Computed values

We ran DFT-PBEsol on Ta6CrMo5 in Immm and found that its heat of formation is -0.15 eV atom⁻¹.
We ran LAK on Sn3Si3N8 in Pm, No. 6 (remark: doubtful: it includes the strain energy of another functional's geometry) and found that its heat of formation is -0.42 eV atom⁻¹.
We ran r²SCAN+D3(BJ) on C20H10N2 in P-1 (at 4 GPa) and found that its length of lattice vector a is 3.497 angstrom, its unit-cell parameter b is 11.96 angstrom, its c-axis lattice parameter is 12.94 angstrom, its ρ is 1.716 g/cm³, its mean NN distance is 1.168 angstrom and its shortest C nearest-neighbour distance is 1.076 angstrom. Experiment gives C20H10N2 (P-1) a = 3.79, b = 12.861, c = 13.503 Å (100 K, X-ray diffraction, on the paper's own axes).
We ran HSEsol on Sc4AsTe4 in C2/m, No. 12 and found that its near-Fermi-level density of states (DOS, window half-width ≈ 0.2 eV) is 0.249 states/eV per atom.
We ran DFT-PBEsol on InGaPSb in Pmmm, No. 47 and found that its near-Fermi-level density of states (DOS, window half-width ≈ 0.2 eV) is 0.484 states/eV per atom and its ⟨vF⟩ is 8.258 10⁵ m/s.
When GdCoC2 in Cc, No. 9 is calculated with DFT-HSE06, the volume is 12.2 Å^3/atom.
We ran HISS on Ga2AsSb in P3m1, No. 156 and found that its volume is 25.3 Å^3/atom.
When TiRuAl in Amm2 (-1.5% uniaxial strain along [001]) is calculated with DFT-r2SCAN, the distance from titanium to the furthest atom in its first coordination sphere is 3.145 angstrom and the mean ε_trans is 0.487 %.
We ran DFT-r2SCAN on CsKNaYCl6 in F-43m (remark: doubtful) and found that its hole effective mass (harmonic mean over directions) is 1.822 m_0.
When CrPdP in P-62m, No. 189 (120° magnetic order) is calculated with DFT (LDA), the magnetic moment is 0.00 μ_B/atom.
When Fe7Al in I4/mmm, No. 139 is calculated with DFT-HSE06, the near-Fermi-level density of states (DOS, window half-width ≈ 0.2 eV) is 0.398 states/eV per atom, the spin polarization near the Fermi level is -39.32 % and the largest on-site spin moment is 2.871 μB.
When Sc8Te3Se in Amm2 is calculated with DFT-PBEsol, the volume is 21.1 Å^3/atom.
We ran DFT-PBEsol on PbCd3S3Te in R3m, No. 160 and found that its calculated minimum direct band gap is 0.899 eV.
When Ta8Nb3 in C2/m is calculated with DFT-r2SCAN, the near-Fermi-level density of states (DOS, window half-width ≈ 0.4 eV) is 1.293 states/eV per atom.
We ran PET-OMat-S+D3(BJ) (machine-learned potential) on Ga4TeSe3 in Cm, No. 8 (uniaxially strained by +2.4% along [010], zero transverse strain) and found that its strain energy per atom is 3.854 meV per atom and its uniaxial stress (tension positive) is 1.914 GPa.
When Cs2KAg3O6 in C2/m, No. 12 is calculated with DFT-PBEsol (remark: doubtful), the hole effective mass (harmonic mean over directions) is 1.915 m_0.